Calculated properties

Formula & Space group & System & Theory & Plasma energy of the free electrons [eV] & observed \\
\hline
tetragonal LiMgIn$_{2}$ & I4/mmm & wavelength: 250, thickness: 10 & PBEsol, from the optical spectrum & 8.29 & - \\
SrPb2Sn & P4/mmm & - & r²SCAN, from the optical spectrum & 4.28 & - \\
tetragonal ordered Mg$_{0.75}$Cd$_{0.25}$ & I4/mmm & - & r²SCAN, from the optical spectrum & 8.08 & - \\
hexagonal InTaS$_{2}$ & P6$_{3}$/mmc & - & r²SCAN+rVV10, from the optical spectrum & 3.18 & - \\
tetragonal ThNiAsN & P4/nmm & - & r²SCAN+rVV10, from the optical spectrum & 3.82 & - \\
trigonal Pd$_{2}$Te$_{4}$Se$_{3}$ & P31m & wavelength: 633, thickness: 10 & r²SCAN, from the optical spectrum & 5.90 & - \\
orthorhombic HgTaS$_{2}$ & Pbcm & - & r²SCAN+rVV10, from the optical spectrum & 3.27 & - \\
Ti3Pd8In5 & Pm-3m & - & r²SCAN, from the optical spectrum & 4.06 & - \\
tetragonal CaIrN & P4/mmm & - & r²SCAN+rVV10, from the optical spectrum & 6.27 & - \\
orthorhombic barium monogermanide (BaGe) & Cmcm & - & r²SCAN, from the optical spectrum & 1.85 & - \\
tetragonal Pd$_{3}$Si & I4/mcm & wavelength: 633, thickness: 10 & PBEsol, from the optical spectrum & 2.71 & - \\
monoclinic Sr$_{5}$Cu$_{6}$ThO$_{12}$ & C2/m & - & r²SCAN+rVV10, from the optical spectrum & 3.70 & - \\
orthorhombic LiGaAl & Cmcm & wavelength: 286, thickness: 10 & PBE, from the optical spectrum & 7.23 & - \\
rhombohedral SrCu$_{2}$Si & R$\bar{3}$m & - & r²SCAN, from the optical spectrum & 5.12 & - \\
CaMg2Ag & Cmcm & - & r²SCAN, from the optical spectrum & 5.02 & - \\
orthorhombic SrPd & Cmcm & - & r²SCAN, from the optical spectrum & 2.14 & - \\
tetragonal Li$_{4}$Pd$_{2}$SiAs & P$\bar{4}$m2 & - & r²SCAN, from the optical spectrum & 5.67 & - \\
cubic yttrium dodecaboride (YB$_{12}$) & Fm$\bar{3}$m & wavelength: 633, thickness: 10 & r²SCAN, from the optical spectrum & 5.36 & - \\
hexagonal Ta$_{2}$CrB$_{6}$ & P6/mmm & wavelength: 633, thickness: 10 & PBEsol, from the optical spectrum & 5.79 & - \\
trigonal ScRh$_{3}$Ir$_{2}$ & P$\bar{3}$m1 & - & r²SCAN, from the optical spectrum & 5.08 & - \\
Nb$_{2}$CAs MAX phase & - & - & r²SCAN, from the optical spectrum & 5.10 & - \\
tetragonal silver monoxide (AgO) & P4$_{2}$/mmc & wavelength: 633, thickness: 10 & r²SCAN, from the optical spectrum & 3.34 & - \\
hexagonal ZrCuSi & P6$_{3}$/mmc & wavelength: 633, thickness: 10 & PBEsol, from the optical spectrum & 4.30 & - \\
cubic NiGaGe & F$\bar{4}$3m & wavelength: 300, thickness: 10 & PBEsol, from the optical spectrum & 7.21 & - \\
tetragonal BaCaTl & I4mm & wavelength: 532, thickness: 10 & PBEsol, from the optical spectrum & 3.47 & - \\
trigonal Ta$_{2}$Si$_{2}$CN$_{4}$ & P$\bar{3}$m1 & - & r²SCAN+rVV10, from the optical spectrum & 4.12 & - \\
tetragonal Sc$_{2}$MgGaC & P4/mmm & - & r²SCAN, from the optical spectrum & 4.12 & - \\
tetragonal K$_{3}$BaMgSi & P4/nmm & wavelength: 633, thickness: 10 & PBEsol, from the optical spectrum & 2.95 & - \\
orthorhombic Li$_{12}$Zn$_{3}$Al$_{3}$Sn$_{2}$ & Imm2 & wavelength: 800, thickness: 10 & PBEsol, from the optical spectrum & 4.87 & - \\
rhombohedral Li$_{2}$Pd$_{2}$Bi & R$\bar{3}$m & - & r²SCAN, from the optical spectrum & 5.43 & - \\
cubic niobium(IV) selenide (NbSe$_{2}$) & Fd$\bar{3}$m & - & r²SCAN, from the optical spectrum & 3.24 & NbSe2 (P63/mmc): plasma energy = 1.21 eV (along c, from the integrated optical conductivity, on a single crystal) \\
LiSrBi2I & P4/nmm & - & r²SCAN, from the optical spectrum & 6.05 & - \\